Simulation summary

LaYNb2O8 in I-4
functional: DD-r2SCANH
computed band gap: 6.29 eV

ceria (CeO2) in Fm-3m, +0.75% uniaxial strain along [001]
functional: hybrid DFT (HSE06)
computed band gap: 3.48 eV
experimental value: unstrained CeO2 (fluorite, Fm-3m): band gap = 3.2 eV (single crystal, UV-visible absorption)

Hf2TiN2 in C2/m
functional: hybrid DFT (HSE06)
computed band gap: 0.00 eV

Li3AgBr3I in Cm
functional: r2SCAN+SOC
computed band gap: 3.58 eV

NaRa2O6Br in Fm-3m, ε_biax = -1.5% in the (001) plane
functional: hybrid DFT (HSE06)
computed band gap: 2.85 eV

hexagonal tungsten disilicide, ε_biax = +2% in the (10-10) plane
functional: hybrid DFT (HSE06)
computed band gap: 0.33 eV
experimental value: WSi2 (hexagonal, P6222): band gap = 0.4 eV (film, thermal gap from intrinsic region above 800 K, metastable phase, sheet resistivity vs temperature)

NiAs-type barium monoxide, +2.4% uniaxial strain parallel to [1-100]
functional: DFT (LDA)
computed band gap: 2.38 eV
experimental value: unstrained BaO (rocksalt, Fm-3m): band gap = 4.0 eV

Pb3CdSTe3 in Amm2
functional: DFT (r2SCAN)
computed band gap: 0.97 eV

PbCdSn2Se4 in P2/m
functional: DFT (r2SCAN)
computed band gap: 0.00 eV

silicon mononitride (SiN) in Pnnm
functional: r2SCAN+D3(BJ)
computed band gap: 2.06 eV

FeRhPt4 in Amm2
functional: hybrid DFT (HSE06)
computed band gap: 0.00 eV

Cs2GeF4Br2 in I4/mmm
functional: hybrid DFT (HSE06)
computed band gap: 5.37 eV

K3InBr4 in I4/mmm, ε_biax = +2.4% in the (001) plane
functional: DSH
computed band gap: 4.55 eV

Mo4GeC2Sb in P-6m2
functional: hybrid DFT (HSE06)
computed band gap: 0.00 eV

Zn5MgS6 in C2/m
functional: DFT (r2SCAN)
computed band gap: 0.72 eV

wurtzite InN in P63mc, +3% uniaxial strain along [1-100]
functional: WC
computed band gap: 0.00 eV
experimental value: unstrained InN (wurtzite, P63mc): band gap = 0.7 eV (298 K, approximate)

Mg2Zn3S5 in I4/mmm
functional: hybrid DFT (HSE06)
computed band gap: 1.24 eV

LuRu3B2 in P6/mmm
functional: hybrid DFT (HSE06)
computed band gap: 0.00 eV
experimental value: band gap = 0 eV (a metal, no gap)

W3Hg in Pm-3n, on the lattice of Ta3Hg
functional: hybrid DFT (HSE06)
computed band gap: 0.00 eV

CuHg2InSe4 in I-42m
functional: hybrid DFT (HSE06)
computed band gap: 0.31 eV

1T-hafnium disulphide
functional: r2SCANh
computed band gap: 1.90 eV
experimental value: band gap = 2.06 eV (20 K, transmittance and thermoreflectance)

OsTlOCl4 in C2/m, ε_biax = +1% in the (100) plane
functional: r2SCAN+rVV10
computed band gap: 0.00 eV

K2PdS2 in Cmc2_1
functional: hybrid DFT (HSE06)
computed band gap: 2.30 eV

bct silicon in I4/mmm, +0.75% uniaxial strain parallel to [001]
functional: SCAN0
computed band gap: 1.50 eV
experimental value: unstrained Si (phase not stated): band gap = 1.1 eV (indirect, bulk)

Fe2PdAl3 in P-3m1
functional: DFT-PBEsol
computed band gap: 0.00 eV

Sc3Zn2Ga in P4/mmm
functional: hybrid DFT (HSE06)
computed band gap: 0.00 eV

MnAl2Te4 in I-42m, +2.25% shear deformation between [001] and [110]
functional: hybrid DFT (HSE06)
computed band gap: 2.04 eV

lanthanum niobate (LaNbO4) in I4_1/a, (001) plane strained biaxially by +1.6%, remaining dimensions unchanged
functional: HISS
computed band gap: 6.71 eV
experimental value: unstrained LaNbO4 (monoclinic fergusonite, C2/c): band gap = 4.35 eV (powder, UV-vis diffuse reflectance)

pyrite-type ruthenium ditelluride, 3 GPa
functional: DFT-PBEsol
computed band gap: 0.00 eV
experimental value: RuTe2 (Pa-3) at ambient pressure: band gap = 0.39 eV (single crystal, optical absorption)

CdHgTe2 in I-42d
functional: hybrid DFT (HSE06)
computed band gap: 0.69 eV

InGaNSb in P2_1/m
functional: hybrid DFT (HSE06)
computed band gap: 0.00 eV

AgSi in P2_1/m
functional: DFT (r2SCAN)
computed band gap: 0.00 eV